DFT results

1. MoRu3Ni2 [Amm2], +1% uniaxial strain along [100]: hybrid DFT (HSE06) (remark: doubtful: the k-mesh, or the interpolation on it, may be too coarse) density of electronic states g(E) within roughly 0.2 eV on either side of the Fermi level 0.704 states/eV per atom
2. Zn2CuCdSe4 [I-42m]: AM05 (remark: doubtful: it includes the strain energy of another functional's geometry) ΔH_f -0.46 eV per atom
3. perovskite TiCdO3 [Pnma]: MVS median of the energy distribution of optical transitions 5.737 eV
4. V2Nb2Si3 [C2/m]: hybrid DFT (HSE06) ΔH_f -0.44 eV per atom
5. WMoZr6N12 [Cm], +0.5% axial strain in the [010] direction: DFT (r2SCAN) electron band mass 0.96 m_0
6. chalcopyrite CuBSe2, (001) plane strained biaxially by -4.5%, remaining dimensions unchanged: DFT (PBEsol) (remark: doubtful) electron band mass 0.41 m_0
7. Pb4CdS5 [I4/mmm]: MACE-MPA-0 (machine-learned potential) arithmetic mean of the Voigt and Reuss shear moduli 20.38 GPa, VRH-averaged elastic modulus E 52.26 GPa, elastic stiffness constant C11 71.47 GPa, elastic stiffness constant C12 39.38 GPa, elastic stiffness constant C13 12.63 GPa, elastic stiffness constant C33 87.92 GPa
8. MnCo [P-3m1]: PET-OMat-S (machine-learned potential) ΔH_f 0.02 eV per atom
9. Zn4NbCr [F-43m]: vdW-DF density of electronic states g(E) within roughly 0.2 eV on either side of the Fermi level 0.379 states/eV per atom, spin polarization near the Fermi level -83.32 %, max. atomic spin moment m_s 2.495 μB
10. Bi4Ag2Mg2Sr3 [P-3m1], ε_biax = +2.4% in the (0001) plane: DFT (PBEsol) cell volume per atom 31.0 Å^3/atom
11. TaMoNiAl [F-43m], +1.5% uniaxial strain along [001]: DFT (PBEsol) cell volume per atom 14.5 Å^3/atom
12. C14H30Cl2N4O8 [P1], at 2 GPa: HSE06+D3(BJ) calculated bandgap energy 6.17 eV
13. PtNiZr4Ge2Si2 [Cm]: DFT (r2SCAN) density of electronic states g(E) within roughly 0.2 eV on either side of the Fermi level 0.462 states/eV per atom
14. Mg4Rb2Cs2Sb3As [I4mm], with the lattice vectors of Cs2K2Mg4Sb3As: DFT-LDA electron band mass 0.12 m_0
15. CoPt2NiSc4 [R-3m]: PET-OMat-S (machine-learned potential) bulk modulus B 122 GPa
16. Al4AuCuY6 [I4/mmm], with the lattice vectors of Sc6CuAuAl4: r²SCAN+rVV10 calculated bandgap energy 0.00 eV
17. Ti3S [P6_322]: SevenNet-0 (machine-learned potential) (remark: doubtful: it relaxed to a cell whose proportions differ from the given one's by over 8%) lowest q = 0 optical phonon frequency ν_opt (minus sign if imaginary) -32.27 cm^-1
18. GaAlZn2Ag2Se6 [P1]: r²SCAN+D4 electron band mass 0.13 m_0
19. FeCo2Ir2ZnGa2 [Fmm2]: MACE-MPA-0 (machine-learned potential) ΔH_f -0.24 eV per atom
20. Co3Mn8Nb [P3m1]: SevenNet-l3i5 (machine-learned potential) arithmetic mean of the Voigt and Reuss shear moduli 61.44 GPa, VRH-averaged elastic modulus E 164.6 GPa, elastic stiffness constant C11 274.9 GPa, elastic stiffness constant C12 152.9 GPa, elastic stiffness constant C13 98.95 GPa, elastic stiffness constant C33 288.8 GPa
21. Ti4S3SeTe4 [P3m1], on the lattice of Mo4S3SeTe4: hybrid DFT (HSE06) total magnetic moment per atom 0.23 Bohr magnetons per atom
22. Al4B3P3As4 [R3m]: SCAN electron band mass 0.32 m_0
23. Au2ZnSiSe4 [Pmn21]: mTASK calculated smallest valence-to-conduction band gap at the same k-point 2.124 eV
24. SnSSe [Ima2], Ima2 order with 71% unlike pairs: HSE06+D3(BJ) calculated bandgap energy 2.70 eV; vs lab value: SnSSe (alloy, P-3m1): band gap 1.59 eV (nanostructure, diffuse reflectance)